## lithium nitrate (R-3c)
Boltzmann equation in r2SCAN+rVV10 results
ratio of coherence conductivity κ_c to total lattice thermal conductivity κ_L at 300 K (BTE with the r2SCAN functional): 9.33 %
κ_L anisotropy (max/min) at 300 K from the r²SCAN phonon BTE: 1.08
κ_lat along the lowest-conductivity axis (T = 300 K, BTE, r²SCAN): 3.49 W/(m·K)
average phonon broadening relative to mode frequency at 300 K from the BTE with the r2SCAN functional: 4.24 %
κ_l,avg (300 K, phonon BTE, r2SCAN): 3.58 W/(m·K)
measured: thermal conductivity = 1.35 W/(m K)

## cesium iron molybdenum oxide (Cs4FeMo3O12) (Cc)
r2SCAN+U results
remark: without LO-TO splitting
ω_max(Γ): 955 1/cm

## Y3ZrN4 (Cmmm)
Meep, on r2SCAN results
WGP ER (λ = 248 nm): 17.3 dB
pass-axis transmittance of the wire grid at 248 nm: 57 %

## K2BeSnTe4 (I-42m)
phonons at Γ and the response to a field (r2SCAN) results
ε_static as supplied to AMSET: 10.5
polar phonon effective energy ħω_eff: 18 meV

## Sn(PO4)(OH) (P-1)
r2SCANh results
electronic dielectric constant: 2.73
frequency of the lowest-lying optic mode at the zone centre: 70 1/cm
top of the phonon spectrum at Γ with the LO–TO correction applied: 3567 1/cm

## strontium bismuth oxide (Sr6Bi3O) (Cmc21)
r2SCAN+rVV10 results
theoretical density: 4.96 g/cm^3
energy above the lowest-energy combination of other phases: 147 meV/atom
cohesive energy per atom: 3.58 eV/atom
electronic DOS g(E_F): 0.40 per eV per atom

## intermetallic La2Mg6Sn3 (P-62m)
r2SCAN with spin-orbit coupling results
E_inv (r2SCAN, negative for inverted bands): -0.94 eV

## PtIrTe3 (R-3m)
Ziman's formula (on r2SCAN's electron-phonon coupling, with PBEsol's spin-orbit correction) results
temperature coefficient of the phonon-limited resistivity at 300 K (r2SCAN, with any spin-orbit correction): 0.348 % per K

## copper silicide (Cu8Si) (I4/mmm), (301) face
r²SCAN results
E_surf: 1.46 J/m^2

## Ba2NH (R-3m)
r2SCANh, of the electrons alone, at long wavelengths results
n_max − n_min: 0.140
refractive index n: 2.347

## wurtzite-derived Mg2SbN3
an optimally tuned hybrid (PBE-based) results
optimally tuned short-range exact-exchange fraction: 23.2 %
mean-square spread of the Wannier orbital chosen for optimal tuning: 1.56 Å²

## ScTaC (Pmmn)
the bands' velocities (r2SCAN, with PBEsol's spin-orbit correction) results
plasma energy ħω_p calculated with r2SCAN, including any SOC shift: 3.37 eV

## dilithium tetrachlorozincate (Pnma)
r²SCAN results
mean atomic volume: 20.4 Å3/atom
measured: volume = 20.68 Å³/atom (diffraction)

## platinum indium germanide (PtInGe) (F-43m)
r²SCAN results
mean atomic volume: 20.1 Å3/atom

## PdAg2 (C2/m)
r²SCAN results
electrical resistivity of a square nanowire 8 nm wide at 300 K (r2SCAN, with any SOC correction): 8.2 μΩ-cm
r2SCAN Drude scattering time τ of electrons at 300 K, including any SOC correction: 53.2 fs
r2SCAN Ziman electron-phonon resistivity at 77 K, SOC-corrected where applicable: 0.35 μΩ-cm
plasma energy ħω_p calculated with r2SCAN, including any SOC shift: 6.73 eV
temperature coefficient of the phonon-limited resistivity at 300 K (r2SCAN, with any spin-orbit correction): 0.353 % per K
ρ_max/ρ_min over crystal directions: 1.11

## Al4SiO7 (Pmn21)
r²SCAN results
heat of formation: -2.84 eV/atom

## chalcopyrite zinc tin phosphide
r2SCAN+rVV10 results
largest principal value of the r2SCAN BTE lattice thermal conductivity tensor at 300 K: 41.13 W/(m·K)

## V2Mn3Al (Cmmm), (010) surface
r²SCAN results
E_surf: 1.99 J/m^2

## V6GaC4 (Cmcm)
anisotropic Eliashberg theory in PBEsol results
superconducting transition temperature from anisotropic Eliashberg theory: 0.0 K

## NaIr2GaAs (P4/nmm)
r²SCAN results
net spin moment: 0.00 μB/atom

## Zr2Ni3P3 (Pnma), (410) surface, no spin
r²SCAN results
WF: 4.33 eV

## SnO(SO4) (C2/c), (110) face
r²SCAN results
ionisation energy: 9.27 eV

## bismuth osmium oxide (Bi12OsO20) (I23)
r²SCAN results
theoretical density: 9.33 g/cm^3
energy above the lowest-energy combination of other phases: 63 meV/atom
cohesive energy per atom: 4.01 eV/atom

## ZnAlSbTe (R3m)
r2SCAN+rVV10 results
theoretical density: 4.94 g/cm^3
energy above the lowest-energy combination of other phases: 9 meV/atom
cohesive energy per atom: 3.04 eV/atom